MnCN$_{2}$ (#166) | r²SCAN | calculated band gap: 1.91 eV; vs experimental value: band gap = 3.4 eV (powder, 295 K, N K-edge X-ray emission and absorption)
SrMnF$_{6}$ (#149) | WC | calculated band gap: 2.46 eV
SrAg2GeS4 (Pmn21), +3% biaxial strain in the (100) plane | HSE | calculated band gap: 2.54 eV; vs experimental value: unstrained SrAg2GeS4 (tetragonal): band gap = 1.73 eV
C$_{31}$H$_{19}$N$_{3}$ (#9), P = 3 GPa | RS-DDH | calculated band gap: 3.72 eV
LaAu4Ag (F-43m) | HSE | calculated band gap: 0.00 eV
Pb$_{4}$SnSe$_{2}$Te$_{3}$ (#160) | HSE | calculated band gap: 0.72 eV
C6H11Cl3O2 (P21/c) | HSE06+D3 | calculated band gap: 7.24 eV
Pt$_{3}$Ni$_{3}$Zn$_{2}$ (#47) | GGA-PBEsol | calculated band gap: 0.00 eV